Mg2SnSiN4 (#7) / DFT-PBE / mean distance from the Mg site to its 4 nearest neighbours: 2.120 Å
Ag2Cu3NiSn2 (#160), P = 1.5 GPa / MACE-MPA-0 (machine-learned potential) / volume: 15.8 Å³/atom
bcc Mo / DFT-PBEsol / volume: 15.4 Å³/atom [experimental value: volume = 15.58 Å³/atom (diffraction)]
PbCaSn2O6 (#123) / DFT-PBE / density: 7.029 g/cm³ / mean distance to the nearest neighbour: 2.207 Å / lattice constant a: 4.093 Å / lattice constant c: 8.189 Å / mean distance from the Sn site to its 6 nearest neighbours: 2.047 Å
orthorhombic YNiO3 / DFT-PBE / calculated band gap: 0.00 eV
ZrOS (#119) / DFT-PBEsol / lattice constant a: 4.747 Å / lattice constant c: 9.960 Å / density: 4.122 g/cm³ / mean distance to the nearest neighbour: 2.243 Å [experimental value: ZrOS (phase not stated): density = 4.87 g/cm³]
TiWO5 (#38) / PET-OMat-S (machine-learned potential) / lowest optical phonon at the zone centre (negative if imaginary): -367.8 cm⁻¹
B2 ErZn (Pm-3m), -2% uniaxial strain along [110] / r2SCAN+D4 / calculated band gap: 0.00 eV
oxyvanite (V3O5), -3% isotropic strain within the (001) plane / DFT-PBEsol / lattice constant a: 9.674 Å / lattice constant b: 4.769 Å / lattice constant c: 7.162 Å / density: 5.014 g/cm³ / mean distance to the nearest neighbour: 1.896 Å / shortest distance from O to its first shell of neighbours: 1.831 Å [experimental value: unstrained V3O5 (P2/c): density = 4.73 g/cm³]
AlN (P-6m2) / DFT-PBEsol (remark: doubtful: it includes the strain energy of another functional's geometry) / energy relative to the wurtzite structure: 768.7 meV/atom
Pb2FeTaO6 (P4/mmm) / DFT-PBEsol (remark: not the ground state) / density of states within about 0.2 eV of the Fermi level: 0.307 states/eV per atom / spin polarisation near the Fermi level: -49.26 % / shear modulus (Hill average): 76.09 GPa / Young's modulus (Hill average): 193.0 GPa / elastic constant C11: 321.6 GPa / elastic constant C12: 97.02 GPa
CdBe2N2 (#164) / DFT (LDA) / mean electronic relative permittivity: 7.519 / long-wavelength refractive index (mean over directions): 2.742
Ru3Al (#225) / DFT (LDA) / bulk modulus: 281 GPa
NbNi9In2 (P4/mmm) / PET-OMat-S (machine-learned potential) / formation energy: -0.16 eV/atom
Mo2VN3 (#36) / DFT-PBEsol / formation energy: -0.82 eV/atom
HfS2 (#205) / HSE06@PBE / calculated smallest direct gap: 1.730 eV
Fe3CoPd3 (#107) / DFT-PBEsol / magnetic moment: 1.56 μB/atom
HfSnSSe3 (#156), +2% isotropic strain within the (0001) plane / r2SCAN+D3(BJ) / hole mass (harmonic mean over directions): 0.648 m_e / energy relative to the unstrained cell: 8.677 meV/atom / mean in-plane stress, positive in tension: 2.757 GPa
CaPtCdSn (Amm2), -1.5% biaxial strain in the (010) plane / DFT-PBEsol / energy relative to the unstrained cell: 4.137 meV/atom / mean in-plane stress, positive in tension: -1.944 GPa
KYTi2O6 (#38), cell parameters taken from KYHf2O6 / DFT-r2SCAN / calculated smallest direct gap: 3.278 eV
NiCuSnBi (Pmm2) / DFT-PBEsol / density of states within about 0.2 eV of the Fermi level: 0.522 states/eV per atom
CuCrS2 (#160) / MACE-MPA-0 (machine-learned potential) / volume: 16.7 Å³/atom [experimental value: volume = 16.35 Å³/atom (diffraction)]
layered perovskite Sr2TiO4, uniaxial strain ∥ [100]: +1% / DFT (LDA) / energy relative to the unstrained cell: 0.942 meV/atom / uniaxial stress, positive in tension: 2.454 GPa
TiSnS4 (#156) / PBE+D3(BJ) / formation energy: -0.93 eV/atom
LiScHf2O6 (#25) / PW91 / calculated smallest direct gap: 3.512 eV
ZnGeN2 (#187) / rVV10 / density of states within about 0.2 eV of the Fermi level: 0.442 states/eV per atom / mean Fermi velocity: 3.030 10⁵ m/s
GeSi3 (#115), -3% isotropic strain within the (001) plane / DFT-PBEsol / energy relative to the unstrained cell: 19.70 meV/atom / mean in-plane stress, positive in tension: -5.216 GPa
AgCu2Sn (Amm2), +2% biaxial strain in the (100) plane, other dimensions held / SevenNet-0 (machine-learned potential) / energy relative to the unstrained cell: 6.784 meV/atom / mean in-plane stress, positive in tension: 3.116 GPa
Tl2AgTiF6 (#225) / r2SCAN+rVV10 / calculated band gap: 0.00 eV
LaCrGe3 (P63/mmc) / DFT-PBE / density of states within about 0.2 eV of the Fermi level: 0.384 states/eV per atom / spin polarisation near the Fermi level: -43.73 % / largest spin moment on one atom: 1.566 μB [experimental value: ordered moment = 1.25 μB (hexagonal BaNiO3-type, for Cr)]
SnGeO4 (P21/c), +1.5% biaxial strain in the (100) plane, other dimensions held / DFT-PBE / mean distance to the nearest neighbour: 1.948 Å / shortest distance from Ge to its first shell of neighbours: 1.893 Å / longest distance from Ge to its first shell of neighbours: 2.023 Å
TiTaRuAg (F-43m), at 2 GPa / DFT-r2SCAN / density of states within about 0.2 eV of the Fermi level: 0.727 states/eV per atom / mean Fermi velocity: 2.574 10⁵ m/s